Calculated properties

| Compound | Space group | Case | experiment | Theory | Result |
|---|---|---|---|---|---|
| Bi2SbScSe2Te4 | - | atomically thin sheet, +1.5% in-plane biaxial strain | - | MACE-MPA-0 (machine-learned potential) | strain energy per atom 2.944 meV/atom; avg. in-plane σ_2D (tension > 0) 0.968 N/m |
| C2SiTa | P-4m2, No. 115 | - | - | GGA-PBEsol | E_form 0.2 eV atom⁻¹ |
| CoSb2Te4 | - | atomically thin sheet, +1.5% in-plane biaxial strain | - | GGA-PBEsol | net spin moment 0.2 Bohr magnetons per atom |
| Fe2MnNi5Pd4 | Pmm2, No. 25 | - | - | GGA-PBEsol | average volume per atom 12 A^3/atom |
| S2Ta | - | atomically thin sheet, +1.5% in-plane biaxial strain | - | PET-MAD-S 1.6 (machine-learned potential) | minimum optical phonon frequency ω_min at the Γ point (imaginary modes negative) 192.8 cm⁻¹ |
| GaO4V | Cmmm, No. 65 | - | - | r²SCAN | E_form -2.2 eV atom⁻¹ |
| alpha-NiS | P63/mmc | +2.4% biaxial strain in the (0001) plane, other dimensions held | - | GGA-PBEsol | DOS within ~0.2 eV of E_F 0.672 states/eV per atom; mean Fermi speed 3.575 10⁵ m/s; strain energy per atom 15.11 meV/atom; mean biaxial stress (tension positive) 7.708 GPa |
| Ag5F13Ti2 | C2/m, No. 12 | under biaxial strain of +1% in the (001) plane | - | GGA-PBEsol | strain energy per atom 0.611 meV/atom; mean biaxial stress (tension positive) 0.769 GPa |
| AsB4N3 | P-6m2, No. 187 | - | - | r²SCAN+D3(BJ) | E_form 0.2 eV atom⁻¹ |
| BaLi2MgO8P2 | P-3, No. 147 | - | - | GGA-PBE | E_form -2.6 eV atom⁻¹ |
| CdNa2Pb | F-43m, No. 216 | - | volume = 25.22 Å³/atom (diffraction) | LAK | average volume per atom 27 A^3/atom |
| Sb2Sr2CaFe2O8 | I4/mmm | - | - | HSE | largest on-site spin moment 3.406 Bohr magnetons |
| Bi2PbZn | P4/mmm, No. 123 | - | - | GGA-PBEsol | average volume per atom 27 A^3/atom |
| I6In4Pb | Pbam, No. 55 | - | - | GGA-PBEsol | E_form -0.7 eV atom⁻¹ |
| GeSi3Sn2 | I-4m2, No. 119 | strained +6.75% in shear between [001] and [110] | - | MACE-MPA-0 (machine-learned potential) | strain energy per atom 12.57 meV/atom; shear stress 2.329 GPa |
| Na2CO3 | C2/m | +3% biaxial strain in the (001) plane | - | r²SCAN | largest O–ligand distance in the first coordination shell 1.292 Å; out-of-plane strain ε_⊥ for the (001) orientation -2.513 % |
| Au | Fm-3m | - | volume = 16.96 Å³/atom (diffraction) | optB88-vdW | average volume per atom 18 A^3/atom |
| S3SeSn2 | Imm2, No. 44 | under biaxial strain of +1.5% in the (001) plane | - | GGA-PBEsol | average volume per atom 24 A^3/atom |
| Cr3Mo4N8Ti | P3m1, No. 156 | under an applied pressure of 6 GPa | - | r²SCAN | volume change -1.630 % |
| Co2PdPt | Pmmm, No. 47 | under biaxial strain of -0.75% in the (001) plane | - | EAM (force field) | average volume per atom 13 A^3/atom |
| RuNi2Si6 | Immm | - | - | GGA-PBE | average volume per atom 14 A^3/atom |
| monoclinic ZrO2 | P21/c | - | volume = 11.70 Å³/atom (diffraction) | SevenNet-0 (machine-learned potential) | average volume per atom 12 A^3/atom |
| WMo2 | P-3m1 | -1.2% uniaxial strain along [0001] | - | GGA-PBEsol | calculated E_gap 0.0 eV |
| H4V2Zr | I41/a, No. 88 | under biaxial strain of +3.6% in the (110) plane | - | GGA-PBE | DOS within ~0.4 eV of E_F 0.538 states/eV per atom; strain energy per atom 15.88 meV/atom; mean biaxial stress (tension positive) 8.361 GPa |